DFT results

Crystal; Symmetry; Theory; Volume [Å³ per atom]; observed
Ti3Pd3Si2Ge; P-6; PBEsol; 14.7; -
Hf2Ti2SnS10; C2/m; rVV10; 21.8; -
InAl4As3Sb2; Imm2; MACE-MPA-0 (machine-learned potential); 27.0; -
Fr2Na3Br5; C2/m; r²SCAN+rVV10; 35.1; -
Zn6Te5S; P31m; PBEsol; 26.3; -
Ba2Au6Tl3In3; Pm; r²SCAN+D3(BJ)-ATM; 25.0; -
NiCu4Al5; P4/mmm; r²SCAN+rVV10; 12.6; -
PdSn; P63/mmc; r2SCAN; 20.1; PdSn (Pnma): volume 18.74 Å³/atom (diffraction)